Task: estimate the r2SCAN+rVV10 result for Y$_{2}$SrSi$_{3}$O$_{10}$ (No. 2).
Answer: volume 12.7 Å³/atom
When it is measured, the volume is 12.83 Å³/atom (diffraction).

Q: What does HSE06 hybrid DFT give for FeNdO$_{3}$ (No. 62) (remark: 4f levels left out)?
A: The computed band gap is 3.62 eV.
In experiments on it, the optical gap is 2.06 eV (orthorhombic).

Task: estimate the r2SCAN meta-GGA result for Cu$_{3}$BaO$_{4}$ (No. 65).
Answer: elongation of the equilibrium shape 1.06, flatness of the equilibrium shape 1.63, share of the equilibrium shape on its main form of face 54 %, mean surface energy of the equilibrium shape 0.74 J/m², formation energy of a 5 nm particle -1.212 eV per atom and sphericity of the equilibrium shape 0.88

Q: What does r2SCAN meta-GGA give for LaN (110) (No. 107)?
A: The surface energy is 0.65 J/m2.